DFT results

Within optB88-vdW, CdMnSSe (No. 8) (-1.5% equibiaxial strain in (001), other strain components zero) is found to have a net magnetic moment μ of 1.2 μ_B/atom. Within r2SCAN meta-GGA, ScMnO3 (No. 185) is found to have a net magnetic moment μ of 0.0 μ_B/atom. RuNi2Ga (No. 225) was studied in WC, where its net magnetic moment μ equals 0.3 μ_B/atom. Within GGA-PBE, Co4Ga13P4 (No. 216) is found to have a net magnetic moment μ of 0.0 μ_B/atom. monoclinic NiWO4 (uniaxial strain ∥ [001]: +1.5%, transverse dimensions constant) was studied in PBEsol+U, where its net magnetic moment μ equals 0.3 μ_B/atom. Within GGA-PBEsol, LaMnRuSi2 (No. 119) (+3% [100] uniaxial strain) is found to have a net magnetic moment μ of 0.5 μ_B/atom. Within GGA-PBE, Fe2CoPd (No. 123) (-3.6% isotropic strain within the (001) plane) is found to have a net magnetic moment μ of 1.9 μ_B/atom. FePt (No. 166) was studied in DFT-LDA, where its net magnetic moment μ equals 1.6 μ_B/atom. Experiment gives FePt (P4/mmm) a net moment of 1.7 μB/atom. Within DFT-LDA, CsKMoF6 (No. 216) (+1.6% [111] uniaxial strain) is found to have a net magnetic moment μ of 0.2 μ_B/atom. CaMn2SbBi (No. 156) was studied in DFT-LDA, where its net magnetic moment μ equals 0.0 μ_B/atom. Within GGA-PBEsol, RuBiFe2O6 (No. 146) (remark: doubtful) is found to have a net magnetic moment μ of 0.1 μ_B/atom. Within r2SCAN meta-GGA, CoNi2Cu2 (No. 160) (+1.5% equibiaxial strain in (0001), other strain components zero) is found to have a net magnetic moment μ of 0.6 μ_B/atom. Within GGA-PBE, VSi3 (Pm-3n) (on the lattice of VGe3) is found to have a net magnetic moment μ of 0.4 μ_B/atom. Within GGA-PBEsol, Bi2RuFeO6 (R3) (-1.6% uniaxial strain along [0001]) is found to have a net magnetic moment μ of 0.4 μ_B/atom. Na2FeO3 (No. 36) (+1% isotropic strain within the (001) plane) was studied in revTPSS, where its net magnetic moment μ equals 0.0 μ_B/atom. La2FeScO6 (P4/mmm) (on the lattice of La2FeAlO6) was studied in GGA-PBE, where its net magnetic moment μ equals 0.2 μ_B/atom. AlCoNi (P3m1) was studied in revTPSS, where its net magnetic moment μ equals 0.5 μ_B/atom. Fe3Ni3O8 (No. 44) (-0.8% [001] uniaxial strain) was studied in GGA-PBEsol (remark: doubtful), where its net magnetic moment μ equals 0.4 μ_B/atom. NaFeF3 (Cmcm) (spins alternating (001) planes) was studied in r2SCAN meta-GGA, where its net magnetic moment μ equals 0.0 μ_B/atom. VSn2S3Se3 (No. 156) was studied in PBE+D3(BJ), where its net magnetic moment μ equals 0.1 μ_B/atom. pyrite CoS2 (P = 3 GPa) was studied in HSE06 hybrid DFT, where its net magnetic moment μ equals 0.3 μ_B/atom. Experiment gives CoS2 (pyrite, Pa-3) at ambient pressure a saturation moment per atom of 0.27 μB. Within GGA-PBE, ZrVTe8 (No. 89) is found to have a net magnetic moment μ of 0.1 μ_B/atom. SmMn2Si2 (No. 139) (-2% isotropic strain within the (001) plane) was studied in r2SCAN meta-GGA, where its net magnetic moment μ equals 2.0 μ_B/atom. Fe3Co4PtPd4 (No. 25) was studied in GGA-PBEsol, where its net magnetic moment μ equals 1.4 μ_B/atom. cubic PrO2 (P = 8 GPa) was studied in GGA-PBEsol, where its net magnetic moment μ equals 0.3 μ_B/atom. Within PBE+U, VNbO4 (No. 65) is found to have a net magnetic moment μ of 0.3 μ_B/atom. Co7PtPd6 (No. 123) (P = 4 GPa) was studied in WC, where its net magnetic moment μ equals 1.1 μ_B/atom. corundum V2O3 was studied in PBEsol+U, where its net magnetic moment μ equals 0.8 μ_B/atom. PdCoNi2 (No. 187) was studied in TPSS, where its net magnetic moment μ equals 0.8 μ_B/atom. Within PBE+U, K3B2V3O12 (No. 189) is found to have a net magnetic moment μ of 0.0 μ_B/atom. Within r2SCAN meta-GGA, CoPt (Pm-3m) is found to have a net magnetic moment μ of 1.2 μ_B/atom. Experimentally, CoPt (tetragonal, P4/mmm) has a saturation moment per atom of 1.18 μB. Bi2IrCoO6 (No. 99) was studied in revPBE, where its net magnetic moment μ equals 0.3 μ_B/atom.